Computed values

Compound, Symmetry, System, Functional, Remark, Result, observed
TaS2, Fmm2, started as Fmm2, LDA+SOC, -, N(E) within ~0.4 eV of EF 0.616 states/eV per atom, -
monoclinic Bi1 S2 Sc5 Se3 Si1, Cm, -, r2SCAN+rVV10, -, N(E) within ~0.4 eV of EF 0.316 states/eV per atom, -
CsCl-type CoSi, Pm3̄m, antiferromagnetic order between adjacent (110) planes, GGA-PBEsol, -, N(E) within ~0.4 eV of EF 0.830 states/eV per atom; largest on-site spin moment 0.000 Bohr magnetons; E − E(FM start) 7.57 meV per Co atom, -
rhombohedral Ni9 Ti1 Y1 Zr1, R3m, "+2% equibiaxial strain in (0001), other strain components zero", HSE, -, N(E) within ~0.4 eV of EF 0.656 states/eV per atom; strain-induced change in total energy 12.47 meV per atom; ⟨σ∥⟩ (tension positive) 7.276 GPa, -
α-Ti₃C₂Si, -, biaxially strained by +1% in the (101̄0) plane, HSE, -, N(E) within ~0.4 eV of EF 0.254 states/eV per atom; strain-induced change in total energy 3.298 meV per atom; ⟨σ∥⟩ (tension positive) 4.421 GPa, -
Sc6Ru4FeCo, P4/mmm, +2% uniaxial strain along [100], r²SCAN, -, N(E) within ~0.4 eV of EF 0.693 states/eV per atom; spin polarisation near the Fermi level -30.82 %; largest on-site spin moment 2.708 Bohr magnetons, -
orthorhombic Cu1 Ir3 Zn4, Pmmm, -, r²SCAN, -, N(E) within ~0.4 eV of EF 0.398 states/eV per atom; configurational energy (I4/mmm ordering taken as zero) -5.477 meV per atom, -
rhombohedral Al7 Pd2 Y3, R3̄m, -, HSE, -, N(E) within ~0.4 eV of EF 0.374 states/eV per atom, -
orthorhombic Ga1 Rh1 Ta1, Pnma, fixed ScRhGa cell, HSE, -, N(E) within ~0.4 eV of EF 0.491 states/eV per atom, -
Mo2Ru7Co3, Pm, +4.5% shear strain between [100] and [010], GGA-PBEsol, -, N(E) within ~0.4 eV of EF 0.926 states/eV per atom; spin polarisation near the Fermi level -0.48 %; largest on-site spin moment 0.513 Bohr magnetons; strain-induced change in total energy 13.40 meV per atom; shear stress τ 7.385 GPa, -
monoclinic Al7 Cd1 Ir2 Sr2, P2/m, -, HSE, -, N(E) within ~0.4 eV of EF 0.301 states/eV per atom, -
trigonal Mo1 Nb1 Se8 W2, P3m1, -, r2SCAN+rVV10, -, N(E) within ~0.4 eV of EF 0.224 states/eV per atom; G_VRH 33.50 GPa; isotropic Young's modulus in the Voigt–Reuss–Hill (VRH) scheme 82.33 GPa; elastic stiffness c11 183.4 GPa; elastic stiffness c12 47.56 GPa; elastic stiffness c13 10.99 GPa, -
rhombohedral Ca4 Ge1 Pt4 Si3, R3, -, HSE, -, N(E) within ~0.4 eV of EF 0.202 states/eV per atom, -
orthorhombic B1 Co2, Fddd, -, r²SCAN, -, N(E) within ~0.4 eV of EF 0.727 states/eV per atom; spin polarisation near the Fermi level -58.18 %; largest on-site spin moment 1.425 Bohr magnetons; E − E(I4/mcm) -0.82 meV per atom, "B1 Co2 (I4/mcm): ordered moment 0.764 μB (for Co, saturation magnetization)"
CrN, I4/mmm, -1% biaxial strain in the (110) plane, r²SCAN, -, N(E) within ~0.4 eV of EF 0.152 states/eV per atom; largest on-site spin moment 2.631 Bohr magnetons; strain-induced change in total energy 4.362 meV per atom; ⟨σ∥⟩ (tension positive) -7.566 GPa, "unstrained CrN (orthorhombic, Pnma): ordered moment 2.4 μB (for Cr)"
MnNi5Cu6, Immm, at 3 GPa, SOGGA11, -, N(E) within ~0.4 eV of EF 1.067 states/eV per atom; spin polarisation near the Fermi level -11.34 %; largest on-site spin moment 3.282 Bohr magnetons, -
SrIn6Zn4, P-6m2, -, HISS, doubtful, N(E) within ~0.4 eV of EF 0.342 states/eV per atom, -
triclinic Br22 C10, P1̄, -, HSE06+D3(BJ), -, N(E) within ~0.4 eV of EF 0.155 states/eV per atom, -
monoclinic Mo8 Nb2 Ta1, C2/m, -, optB86b-vdW, -, N(E) within ~0.4 eV of EF 0.539 states/eV per atom, -
trigonal Ba3 Ca1 Ru2 S9, P3̄m1, -, SCAN, -, N(E) within ~0.4 eV of EF 0.719 states/eV per atom, -
tetragonal Ge4 Mo1 Ta1 V4 Zr2, I4mm, -, AM05, -, N(E) within ~0.4 eV of EF 0.568 states/eV per atom, -
trigonal Hf1 Ti3 Tl1 Zr3, P3m1, -, SCAN, -, N(E) within ~0.4 eV of EF 1.118 states/eV per atom, -
rhombohedral Hf3 Se8 Ta1, R3̄m, -, BEEF-vdW, -, N(E) within ~0.4 eV of EF 0.300 states/eV per atom, -
ZnHg3P8, C2/m, -0.75% biaxial strain in the (100) plane, MS-PBEl, -, N(E) within ~0.4 eV of EF 0.164 states/eV per atom, -
Nb2MoWSe8, Pm, +2% biaxial strain in the (001) plane, LDA, "doubtful: the cells may differ in a second way, such as a distortion that only some of them made, so their differences needn't come from the stated change", N(E) within ~0.4 eV of EF 0.421 states/eV per atom, -
trigonal B1 In2 N2 Sb1, P3m1, -, HSE, -, N(E) within ~0.4 eV of EF 0.095 states/eV per atom, -
trigonal Ge2 Si1 Sn3, P3m1, biaxially strained by +1.5% in the (0001) plane, r²SCAN, -, N(E) within ~0.4 eV of EF 0.108 states/eV per atom; strain-induced change in total energy 4.259 meV per atom; ⟨σ∥⟩ (tension positive) 1.633 GPa, -
VCrP, P-31m, -, r²SCAN, -, N(E) within ~0.4 eV of EF 0.533 states/eV per atom, -
hexagonal Fe6 Ge4 Si2 Ti1, P6/mmm, +3% axial strain in the [11̄00] direction, r²SCAN, "doubtful: the run may have ended in a false, metastable or unconverged electronic or spin state", N(E) within ~0.4 eV of EF 0.531 states/eV per atom; largest on-site spin moment 2.451 Bohr magnetons, -
orthorhombic Co4 Cu3 Ni5, Pmm2, -, TPSS, -, N(E) within ~0.4 eV of EF 1.190 states/eV per atom; spin polarisation near the Fermi level -64.50 %; largest on-site spin moment 1.722 Bohr magnetons, -
CeSb5, C2/m, -, r²SCAN, -, N(E) within ~0.4 eV of EF 1.021 states/eV per atom, -
V2Se3, P-31c, on the lattice of Cr2Se3, GGA-PBEsol, -, N(E) within ~0.4 eV of EF 0.973 states/eV per atom; spin polarisation near the Fermi level 62.80 %; largest on-site spin moment 1.753 Bohr magnetons, -